DFT results

r2SCAN gives a (100)-oriented surface of C4UZr3 [I4132, #214] a r2SCAN molecular adsorption energy of NH3 of -0.83 eV.
LDA predicts that Cu at infinite dilution in cubic CZr has a solution energy of Cu relative to its pure element of 1.74 eV, a solution enthalpy ΔH_sol of Cu at the solid solubility limit of 1.80 eV, a ΔV_rel(Cu) of 9.3 Å^3 and a heat of solution at saturation minus that from the element of 0.06 eV.
r²SCAN+rVV10 gives In19P14Te7 [P31m, #157] a shear modulus of 19 GPa and a Young's modulus (Y) of 50 GPa.
r²SCAN+rVV10 predicts that Ba2N2Nd [R-3m, #166] (remark: 4f levels left out) has a calculated energy gap of a single layer in vacuum of 0.00 eV.
a learned potential, on a structure that the potential relaxed and DFT didn't gives Pd3Pt3Sn2 [P63/mmc, #194] a volume after relaxation with a machine-learning interatomic potential instead of DFT of 15.72 Å^3/atom, an E_f (MLIP energy and geometry, not DFT-relaxed) of -0.484 eV/atom and a MLIP energy above competing phases (MLIP-relaxed structure, no DFT relaxation) of 33 meV/atom.
r2SCAN predicts that CoCu4Ni3V4 [Pm, #6] has a largest site-resolved magnetic moment of 0.82 μ_B, a μ_0M_s of 0.00 T and a magnitude of the spin polarisation of the Fermi-level density of states of 0.00 %.
In the lab, LiCa2Ge3 (Pnnm) shows a volume of 22.54 Å³/atom (diffraction). PBEsol predicts that LiCa2Ge3 [Pnnm] has a volume of 21.8 Å^3/atom.
r²SCAN+U predicts that Rb2CoTe3O12 [R-3m] has an O2 release energy of 0.91 eV per molecule and a mass loss as O2 in the first decomposition step of 2.0 %.
r²SCAN+rVV10 predicts that a (20-23)-oriented surface of PdSbY [P63mc, #186] has an E_surf of 1.36 J/m2.
r2SCAN predicts that CoNi5Sn2 [Amm2, #38] has a volume of 12.7 Å^3/atom.
r2SCAN predicts that Ni3Tm6Zn2 [I4/mmm, #139] has a B0 of 79 GPa.
HSE06 predicts that GaO3Sc [P63/mmc, #194] has a ΔHf of -2.83 eV/atom.
r2SCAN gives N2Se2Zr3 [R-3m, #166] a calculated density of 6.31 g/cc, an energy relative to competing phases of 155 meV/atom, a cohesive energy (E_coh) of 6.18 eV/atom and a density of states at the Fermi level of 0.26 per eV per atom.
r2SCAN predicts that a (10-12)-oriented surface of CrRu3 [P63/mmc, #194] has an E_surf of 2.80 J/m2.
HSE06 gives As2O5Ti [Pbcn, #60] a calculated energy gap of 2.53 eV.
r²SCAN+rVV10 predicts that Ga2Os5Si6 [I4122, #98] has a ΔHf of -0.41 eV/atom.
r2SCAN gives interstitial H in NiPtSi2 [Pmn21] a H binding energy (one added atom) of -1.11 eV, a ΔV on adding one H atom of 3.9 Å^3 and a M_tot(host cell + one H atom) − M_tot(host cell) of 0.00 μ_B.
Experiment gives BaO3Ti (P4mm) a smallest direct gap of 3.13 eV (tetragonal, single crystal, 298 K, from k^2 extrapolation, optical absorption edge). HSE06 gives tetragonal perovskite BaO3Ti a calculated Eg^dir of 3.77 eV.
r2SCAN gives a dilute Pa solute in Mo [Im-3m] a solution energy of Pa on the Mo site of 0.95 eV, a ΔH_sol(Pa on Mo site) at saturation of 0.95 eV, a volume change per Pa atom substituting for Mo of 6.4 Å^3 and a Pa–vacancy binding energy for Pa on the Mo site of 0.77 eV.
r2SCAN predicts that C2Hf2SbTa [P63/mmc, #194] has a shear modulus of 87 GPa and a Young's modulus (Y) of 226 GPa.
r2SCAN gives the (20-21) surface of hexagonal MnFeP [P-62m] an E_surf of 1.74 J/m2.
r2SCAN gives SSeZn2 [I-42d, #122] a calculated density of 4.76 g/cc, an energy relative to competing phases of 6 meV/atom and a cohesive energy (E_coh) of 3.02 eV/atom.
r2SCAN gives ThCo5P3H [Cmcm] a magnetization M of 0.00 μ_B/atom.
r²SCAN+rVV10 predicts that HgOS [I-4] has a calculated Eg^dir of 0.29 eV.